DFT results

Formula, Symmetry, expt., Functional, Remark, Result
BaGd7Sc7HfO16, Cm, -, DFT (r2SCAN), the magnetic order is undecided, largest atomic moment 6.87 μB; magnetisation 0.14 T; lead of parallel spins over the best other order -4 meV per magnetic atom
anosovite-type Ta3N5, -, "formation enthalpy = -1.101 eV/atom (powder, high-temperature oxide melt drop solution calorimetry)", DFT (r2SCAN), -, formation energy -1.27 eV/atom
Li10Mg3Zn7N10, Pmn21, -, DFT (r2SCAN), -, shear modulus 93 GPa; Young's modulus 221 GPa
Ta2FeOsAl2, C2/m, -, DFT (r2SCAN), -, shear modulus 120 GPa; Young's modulus 303 GPa